Computed values

* AlCo₄Ti₅ (P4/mmm, No. 123), -2% biaxial strain in the (110) plane: PBEsol volume per atom 13 Å^3/atom
* Mg₂Pb₄Se₅Te (P3̄m1, No. 164): r2SCAN volume per atom 27 Å^3/atom
* GaKCs₂F₆ (Fm3̄m, No. 225), +2% uniaxial strain along [001]: r2SCAN volume per atom 18 Å^3/atom
* CrIr (P4/mmm): r2SCAN (remark: doubtful: a missing or small moment may come from starting with too little spin, or none) volume per atom 13 Å^3/atom
* CS2 (P42/mnm), at 0.5 GPa: LDA volume per atom 22 Å^3/atom
* KRbBrI (P4/mmm, No. 123), +1.6% biaxial strain in the (110) plane: PET-OMat-S+D3(BJ) (machine-learned potential) volume per atom 44 Å^3/atom
* La₆PAs₅ (C2/m, No. 12): PBEsol volume per atom 28 Å^3/atom
* Ge5Si7C4 (Pm), at 20 GPa: PBEsol volume per atom 13 Å^3/atom
* HfCr2AlC2 (P63/mmc): PBEsol volume per atom 12 Å^3/atom
* chalcopyrite zinc tin arsenide, +1.5% biaxial strain in the (001) plane: r2SCAN volume per atom 26 Å^3/atom; vs experiment: unstrained ZnSnAs2 (I-42d): volume = 25.04 Å³/atom (diffraction)
* ordered As₂Te₁.₅S₁.₅ (Cm, No. 8): rev-vdW-DF2 volume per atom 25 Å^3/atom
* SnGa₆Pd₈Ge (R3, No. 146): PET-OMAD-S (machine-learned potential) volume per atom 15 Å^3/atom